Computed values

- AuCuIn4 (No. 97): PET-OMat-S (machine-learned potential) C44 1.18 GPa, Poisson's ratio (Voigt–Reuss–Hill average) 0.465
- ScNbO4 (No. 115): MACE-MPA-0 (machine-learned potential) V/N 10.9 Å3/atom
- NbN (Fm-3m): DFT (LDA) V/N 10.2 Å3/atom [lab value: volume 10.47 Å³/atom (diffraction)]
- 4H-Cu (No. 194): DFT-PBEsol V/N 11.3 Å3/atom [lab value: Cu (Fm-3m): volume 11.49 Å³/atom (180 K, diffraction)]
- LiZnPS4 (No. 82): DFT-PBEsol lowest zone-center optical phonon frequency (negative if imaginary) 79.18 cm-1, mean electronic dielectric constant ε∞ 5.035, orientationally averaged refractive index in the long-wavelength limit 2.244, signed birefringence (nε − nω) 0.017
- Fe7Ni (No. 12), ε_biax = -2% in the (001) plane: DFT-PBE net spin moment 1.99 μ_B/atom
- ordered Ta0.25Nb0.75N (No. 25): PET-MAD-S 1.6 (machine-learned potential) formation energy from the elements -1.32 eV/atom
- Cs2MgS2O6 (No. 166): DFT-PBEsol ρ 4.095 g/cm^3, mean nearest-neighbor separation 1.874 Å, unit-cell parameter a 5.420 Å, c-axis length 21.52 Å, average nearest-neighbor distance at the 6-coordinate Mg site 2.152 Å
- SbB3O6 (No. 5): WC (remark: doubtful: it includes the strain energy of another functional's geometry) formation energy from the elements -2.18 eV/atom
- CuGaAsBr (No. 24), uniaxial strain ε = -2.25% along [100]: hybrid DFT (HSE06) calculated band gap 0.97 eV
- ordered GeSe0.5Te0.5 (No. 8), ε_biax = +2% in the (010) plane: DFT (r2SCAN) V/N 26.6 Å3/atom
- NiAs2 (No. 225): DFT-PBEsol (remark: without LO-TO splitting) top zone-centre optical mode 176 cm-1